{"compound": "chalcopyrite zinc germanium arsenide", "space_group": "I4̄2d", "method": "PBE", "average volume per atom [Å³/atom]": 23, "measured": "volume 22.40 Å³/atom (diffraction)"}
{"compound": "BiSbTe₃", "space_group": "C2/m", "method": "PBE+D3(BJ)", "average volume per atom [Å³/atom]": 33}
{"compound": "NiPd₂Co", "space_group": "Cmmm", "method": "EAM (force field)", "average volume per atom [Å³/atom]": 13}
{"compound": "Ti₄C₃N", "space_group": "R3̄m", "method": "MACE-MPA-0 (machine-learned potential)", "average volume per atom [Å³/atom]": 10}
{"compound": "YTaO₄ (yttrium tantalate)", "space_group": "P2₁", "method": "SevenNet-0 (machine-learned potential)", "average volume per atom [Å³/atom]": 12, "measured": "YTaO4 (P2/c): volume 12.22 Å³/atom (diffraction)"}
{"compound": "W3MoTeSe7", "space_group": "Pm", "method": "PBE+D3(BJ)", "average volume per atom [Å³/atom]": 21}
{"compound": "Al₂GaSb₃", "space_group": "Imm2", "method": "SevenNet-0+D3(BJ) (machine-learned potential)", "average volume per atom [Å³/atom]": 29}
{"compound": "SnNiAs₂", "space_group": "R3m", "method": "PBE", "average volume per atom [Å³/atom]": 23}